Crystal; Space group; measured; Functional; Remark; net spin moment [μB per atom]
AuBe5-type ZrNi5; F-43m; -; B3LYP; -; 0.33
spinel iron chromium sulfide; -; saturation moment per atom = 0.214 μB (spinel); AM05; -; 0.29
MnPd; Pm-3m; -; BEEF-vdW; in its own antiferromagnetic order; 0.00
NiTa2O6; P42/mnm; -; rVV10; in its own antiferromagnetic order; 0.00
C15 ZrZn2; Fd-3m; saturation moment per atom = 0.04 μB (ground state); rev-vdW-DF2; -; 0.27
tetravanadium heptoxide; P-1; -; HSE06+D3; in its own antiferromagnetic order; 0.00
Ni31Si12; P321; -; HSE06+D3; -; 0.00
Na7Co2O6; C2/c; -; PBE0; -; 0.07
α-uranium disilicide; -; -; r2SCAN+D3; -; 0.80
WTe2; Pmn21; -; SCAN; -; 0.00
manganese metasilicate clinopyroxene; -; -; AM05; in its own antiferromagnetic order; 0.00
copper(II) metaarsenite; P42/mbc; net moment = 0.15 μB/atom (at 1.85 K, by SQUID magnetometry, on randomly oriented crystals); PBE+D3; in its own antiferromagnetic order; 0.00
ytterbium hexaboride; Pm-3m; -; rVV10; -; 0.00
Mn3Ta2O8; I41/a; -; HSEsol; in its own antiferromagnetic order; 0.00
YFe3; R-3m; saturation moment per atom = 1.33 μB (2 K, SQUID magnetometry); r2SCAN+D4; -; 1.61
siderite (FeCO3); R-3c; -; r2SCAN+D3; "D3 may have made this false; in its own antiferromagnetic order"; 0.00
cubic spinel cadmium chromite; -; -; r2SCAN+U; -; 0.86
infinite-layer LaNiO2; -; -; LDA; in its own antiferromagnetic order; 0.00
calcium iridate; Cmcm; saturation moment per atom = 0.008 μB (polycrystal, 5 K, SQUID magnetometry); vdW-DF2; in its own antiferromagnetic order; 0.00
polydymite (trinickel tetrasulfide); -; -; r2SCAN; -; 0.02
UAs2; P4/nmm; -; B3LYP; in its own antiferromagnetic order; 0.00
tetragonal potassium superoxide; I4/mmm; -; vdW-DF3-opt2; -; 0.33
inverse Heusler Fe2CoGa; -; Fe2CoGa (L2_1, Fm-3m): saturation moment per atom = 1.27 μB; rev-vdW-DF2; -; 1.27
ScCo2; Fd-3m; -; B3LYP; in its own antiferromagnetic order; 0.00